Simulation summary

According to DFT (r2SCAN), D019 WCo3 (P63/mmc) (-3% uniaxial strain along [0001]) has a volume of 11.1 Å³/atom. In experiments on unstrained WCo3 (P63/mmc), the volume is 11.69 Å³/atom (diffraction).